{"formula": "Sr3Sc4O9", "sg": "R3, no. 146", "case": "Sn_Sc (site 2 of 4), substituted fraction x = 1/8", "xc": "LDA", "remark": "doubtful: it includes the strain energy of another functional's geometry", "substitution energy [eV]": 6.7}
{"formula": "CsVI3", "sg": "P63/mmc", "xc": "MGGAC", "remark": "not the ground state", "highest spin magnetic moment among all atomic sites [μ_B]": 2.704, "lab value": "ordered moment = 1.6 μB (CsNiCl3 type, for V, extrapolated to 0 K)"}
{"formula": "Mn4Co3Ni", "sg": "Fmm2, no. 42", "xc": "MEAM (force field)", "cell volume per atom [Å3/atom]": 12}
{"formula": "Eu2BiSb2", "sg": "Immm, no. 71", "xc": "HSE06", "density of states N(E) averaged over approximately EF ± 0.4 eV [states/eV per atom]": 0.369, "spin polarization near EF [%]": 16.49, "highest spin magnetic moment among all atomic sites [μ_B]": 6.684}
{"formula": "LaOH (11-20) surface", "sg": "R-3m, no. 166", "case": "d_slab = 10.0 Å", "xc": "optB86b-vdW", "VBM depth below vacuum [eV]": 4.1}
{"formula": "MgBeZn2O4", "sg": "I-42m", "case": "(100) surface, 6.6 Å film", "xc": "r2SCAN", "VBM depth below vacuum [eV]": 6.5}
{"formula": "GaF3", "case": "(10-10)-oriented slab, thickness: approx. 7 Å", "xc": "HSE06", "computed band gap [eV]": 6.5}
{"formula": "Mo2P3", "sg": "P-6m2, no. 187", "case": "Se_P (6-fold site), substituted fraction x = 1/21", "xc": "PBEsol", "substitution energy [eV]": 1.6}
{"formula": "Ta3Nb8", "sg": "C2/m", "case": "(001) surface, 12.4 Å film", "xc": "SOGGA", "density of states N(E) averaged over approximately EF ± 0.2 eV [states/eV per atom]": 1.314}
{"formula": "FeIn2Se4 (101) surface", "sg": "I-42m, no. 121", "case": "d_slab = 15.4 Å", "xc": "r2SCAN", "surface formation energy [J/m²]": 0.5}
{"formula": "NaRuF6", "sg": "R-3", "case": "Rh substituting for Ru, 1 in 4", "xc": "WC", "remark": "doubtful", "computed largest eigenvalue gap in the neighborhood of the Fermi level [eV]": 0.826, "computed ε(lowest unoccupied) − ε(highest occupied) [eV]": 0.000}
{"formula": "Fr2GeP2", "sg": "Ibam", "xc": "optB86b-vdW", "remark": "doubtful: it includes the strain energy of another functional's geometry", "ΔEf [eV/atom]": -0.4}
{"formula": "Ra2TeH2", "sg": "I4/mmm, no. 139", "xc": "HSE06", "single-crystal elastic constant C44 [GPa]": 15.03, "νH": 0.268, "polycrystalline longitudinal elastic wave velocity vl [km/s]": 2.786, "S-wave velocity of the polycrystalline material [km/s]": 1.568, "Debye temperature from elastic constants [K]": 168.6}
{"formula": "Zr5RuFe4 (110) surface", "sg": "P4/mmm, no. 123", "case": "d_slab = 8.9 Å", "xc": "MS0", "remark": "doubtful: it includes the strain energy of another functional's geometry", "surface formation energy [J/m²]": 2.2}
{"formula": "ordered Ge2.75Si0.25C", "sg": "Pm, no. 6", "case": "neutral V_Ge (site 7 of 11), supercell size: 48 atoms, reference: pure elements", "xc": "r2SCAN", "remark": "doubtful", "energy of formation [eV]": 0.4}
{"formula": "hexagonal Ga2S3", "sg": "P61", "xc": "HSE06", "computed largest eigenvalue gap in the neighborhood of the Fermi level [eV]": 2.976, "computed ε(lowest unoccupied) − ε(highest occupied) [eV]": 2.976, "lab value": "Ga2S3 (monoclinic, Cc): band gap = 3.05 eV (single crystal, 300 K, thermoreflectance)"}
{"formula": "ZrTi2N3", "sg": "P-3m1, no. 164", "case": "Hf_Zr, substituted fraction x = 1/8", "xc": "PBEsol", "density of states N(E) averaged over approximately EF ± 0.4 eV [states/eV per atom]": 0.377}
{"formula": "Sc3Rh2", "case": "(0001) film, about 11 Å thick, with Zr for the outermost Sc", "xc": "PBEsol", "density of states N(E) averaged over approximately EF ± 0.2 eV [states/eV per atom]": 0.791}
{"formula": "GaAl5P3As3", "sg": "Pm", "case": "neutral H interstitial, 24-atom cell, from the pure elements", "xc": "r2SCAN", "energy of formation [eV]": 1.9}
{"formula": "TaNi2Te3", "sg": "P2_1/m, no. 11", "case": "2D form, 1 layer thick", "xc": "HSE06+D3(BJ)", "density of states N(E) averaged over approximately EF ± 0.2 eV [states/eV per atom]": 0.241}
{"formula": "Li2PbSnS2Se2", "sg": "C2", "case": "neutral S vacancy, 32-atom cell, from the pure elements", "xc": "r2SCAN+rVV10", "energy of formation [eV]": 1.8}
{"formula": "MgYPd2", "sg": "P4/mmm, no. 123", "case": "Sn_Mg, substituted fraction x = 1/8", "xc": "mBEEF", "density of states N(E) averaged over approximately EF ± 0.4 eV [states/eV per atom]": 0.404}
{"formula": "Fe3B2", "sg": "P4/mbm", "case": "(101) surface, 7.5 Å film", "xc": "PBEsol", "surface formation energy [J/m²]": 3.2}
{"formula": "BaAgInP2 (001) surface", "sg": "C2/m, no. 12", "case": "d_slab = 9.1 Å", "xc": "vdW-DF-C09", "remark": "doubtful: it includes the strain energy of another functional's geometry", "surface formation energy [J/m²]": 0.5}